DFT results

When Co2MnGa (Fm-3m) is measured, the formation enthalpy is -120 kJ/mol (powder, 298 K, high-temperature direct synthesis calorimetry). Within MACE-MPA-0 (machine-learned potential), L21 Co₂MnGa is found to have an energy of formation of -0.26 eV/atom.
Within PBEsol, hafnium zirconium aluminum nitride (HfZr₂AlN₄) (Pmm2) is found to have a density of states within about 0.2 eV of the Fermi level of 0.250 states/eV per atom.
sodium tantalum niobium oxide (Na₂TaNbO₆) (R3̄) (-3% [0001] uniaxial strain, lateral dimensions fixed) was studied in r2SCAN+rVV10, where its mean electron mass equals 0.53 m_e.
Ir2ZnGa2 (I4/mmm) was studied in AM05 (remark: doubtful: it includes the strain energy of another functional's geometry), where its energy of formation equals -0.05 eV/atom.
Within PBE+D3, gold silicide (Au₄Si₃) (R3̄m) (remark: doubtful: it relaxed to a cell whose proportions differ from the given one's by over 8%) is found to have an energy of formation of 0.10 eV/atom.
Al1 In3 N2 Sb2 (Pmm2) was studied in PET-OMAD-S (machine-learned potential), where its lowest optical phonon at the zone centre (negative if imaginary) equals 26.12 cm⁻¹.
Within PBE, GeSiO4 (C2) is found to have a mean electron mass of 0.56 m_e.
Within PBE, 4H-carborundum (P6₃mc) (initial space group P63mc, form 1) (remark: doubtful: it includes the strain energy of another functional's geometry) is found to have an energy relative to the P3m1 structure of -550.6 meV/atom.
Within PET-MAD-S 1.6 (machine-learned potential), tetragonal lead(II) titanate ((110) biaxial strain, ε_∥ = +3%, ε_⊥ = 0) is found to have an energy relative to the unstrained cell of 13.81 meV/atom and a mean in-plane stress, positive in tension of 5.242 GPa.
Within PBEsol, In3Ga3WO12 (R3) is found to have a lattice constant a of 9.308 Å, a lattice constant c of 8.572 Å, a density of 7.199 g/cm³ and a mean distance to the nearest neighbour of 1.947 Å.
lanthanum manganese germanide (LaMnGe₃) (P6₃/mmc) was studied in PBE, where its net moment equals 0.39 μB/atom.
KNaPb₇ intermetallic (P3m1) was studied in r2SCAN+SOC, where its density of states within about 0.2 eV of the Fermi level equals 0.595 states/eV per atom.
CuIn₃ intermetallic (Pm3̄m) was studied in MACE-MPA-0 (machine-learned potential), where its energy relative to the C2/m structure equals 99.67 meV/atom.
barium calcium copper selenide (BaCaCu₂Se₄) (P4/mmm) (keeping the SrCaCu₂Se₄ lattice) was studied in PBE, where its mean distance to the nearest neighbour equals 2.640 Å and its mean distance from the Ba site to its 8 nearest neighbours equals 3.305 Å.
InTe (C2/m) (-4.5% biaxial strain in the (001) plane) was studied in PBE+D3(BJ), where its lowest optical phonon at the zone centre (negative if imaginary) equals 50.10 cm⁻¹.
Ge1 N8 Si2 Sn3 (Pm) (-0.75% biaxial strain parallel to (001)) was studied in PBE, where its longest distance from Sn to its first shell of neighbours equals 2.116 Å and its strain normal to the (001) plane equals 0.568 %.
Experiment gives unstrained LaAlO3 (perovskite, R-3c) a band gap of 5.6 eV. cubic perovskite lanthanum aluminium oxide (-1.5% biaxial strain parallel to (110)) was studied in PW91, where its theoretical smallest direct gap equals 3.319 eV.
Within SevenNet-l3i5+D3(BJ) (machine-learned potential), Al4As3P (P3m1) (remark: without LO-TO splitting) is found to have a top optical phonon of 419 cm-1.
In experiments on In0.75Ga0.25P (P63mc), the band gap is 1.6 eV (nanostructure, 10 K, photoluminescence assigned to band-to-band emission). indium gallium phosphide (In₃GaP₄) (P4̄3m) ((111) biaxial strain, ε_∥ = +2.4%, ε_⊥ = 0) was studied in PBE, where its theoretical smallest direct gap equals 0.271 eV.
zinc germanium dinitride (P6̄m2) was studied in LDA, where its energy of formation equals 0.41 eV/atom.
Within PBE, AgIn₂ intermetallic (R3m) (+1.5% [112̄0] uniaxial strain, lateral dimensions fixed) is found to have a mean distance to the nearest neighbour of 2.968 Å, a shortest distance from In to its first shell of neighbours of 2.966 Å and a longest distance from In to its first shell of neighbours of 3.506 Å.
magnesium zinc oxide (Mg₂ZnO₃) (P3̄m1) (-2.4% biaxial strain parallel to (0001)) was studied in rigid-ion Morse (force field), where its volume equals 9.1 Å³/atom.
Within MACE-MPA-0 (machine-learned potential), TaWRu (Amm2) is found to have a bulk modulus of 266 GPa.
Within PBEsol, Mn6PtAl2 (P-62m) (remark: doubtful) is found to have a lattice constant a of 6.912 Å, a lattice constant c of 2.554 Å, a density of 9.092 g/cm³, a mean distance to the nearest neighbour of 2.422 Å, a shortest distance from Pt to its first shell of neighbours of 2.456 Å and a longest distance from Pt to its first shell of neighbours of 2.554 Å.